Calculated properties

compound & space group & functional & calculated direct gap E$_{g}$,dir [eV] & measured \\
\hline
WSeTe & P$\bar{6}$m2 & r2SCAN & 0.755 & - \\
wurtzite InP & P6$_{3}$mc & B3PW91 & 1.791 & InP (P63mc): band gap = 1.42 eV (nanostructure, 300 K, photoluminescence) \\